First-principles data

Compound, Symmetry, Case, Theory, Remark, Result, experiment
ordered Ga0.5Al0.5P, "P3m1, #156", "(11-20) surface, 9.7 Å film", PBE, -, surface energy 0.73 J/m², -
TeSe5, "P1, #1", "neutral hydrogen in an interstitial position (H_i), 36-atom cell", PBE+D3(BJ), "doubtful: the moment doesn't fit the electron count, so bands are partly filled on this k-mesh", computed widest gap near the Fermi level 0.399 eV; computed gap between filled and empty levels 0.000 eV, -
ordered KTa0.5Nb0.5O3, "P4/mmm, #123", "neutral hydrogen in an interstitial position (H_i), 40-atom cell, from the pure elements", PBE, doubtful: it includes the strain energy of another functional's geometry, formation energy 3.34 eV, -
FePI, Pmn21, "neutral P vacancy, 24-atom cell", PBEsol, "doubtful: the moment doesn't fit the electron count, so bands are partly filled on this k-mesh", net spin moment of the cell 4.83 μB; largest spin moment on one atom 1.623 μB, -
HfZrO4, P21/m, "(010) surface, 7.1 Å film", PBEsol, -, computed band gap 3.50 eV, -
Sc2GeSiO7, Cm, -, PBEsol, -, static dielectric constant 11.6, -
BaPbZrSnO6, "F-43m, #216", -, r²SCAN, -, computed band gap 3.56 eV, -
ordered InAl0.5Ga0.5ZnO4, "R3m, #160", -, PBE, -, formation energy -1.82 eV per atom, -
molybdenum diphosphide, "C2/m, #12", "(100) surface, 11.1 Å film", PBE, -, work function 4.64 eV, -
YIr2Si2, I4/mmm, -, r²SCAN, -, lattice constant a 4.062 Å; lattice constant c 9.934 Å, "a = 4.048 Å (ThCr2Si2-type (low-temperature polymorph), 300 K, powder XRD)"
Ga3PAsSb, "Imm2, #44", "neutral arsenic vacancy (V_As), 30-atom cell, from the pure elements", PBEsol, -, formation energy 3.07 eV, -
Ru3Pt, "Pm-3m, #221", "(111) surface, 4.4 Å film", PBEsol, -, mean distance to the nearest neighbour 2.557 Å; distance between the film's outermost nuclei 2.138 Å; shortest distance between two atoms 2.523 Å, -
ordered Ta0.5Nb0.5N, "Pmm2, #25", "carbon atom occupying a nitrogen lattice site (C_N) (next to 4 Nb and 2 Ta), 25% C", r²SCAN, -, density of states within about 0.4 eV of the Fermi level 0.323 states/eV per atom, -
ordered Hf0.75Ti0.25C, "Cmmm, #65", "zirconium atom occupying a titanium lattice site (Zr_Ti), 1 in 4", r²SCAN, doubtful: it includes the strain energy of another functional's geometry, substitution energy -0.20 eV, -
β-TaNO, P21/c, "P substituting for O, 1 in 8", SevenNet-0 (machine-learned potential), -, substitution energy 6.68 eV, -
CoNiGeSi, "P21, #4", "(100) surface, 9.1 Å film", PBE, -, density of states within about 0.2 eV of the Fermi level 0.544 states/eV per atom, -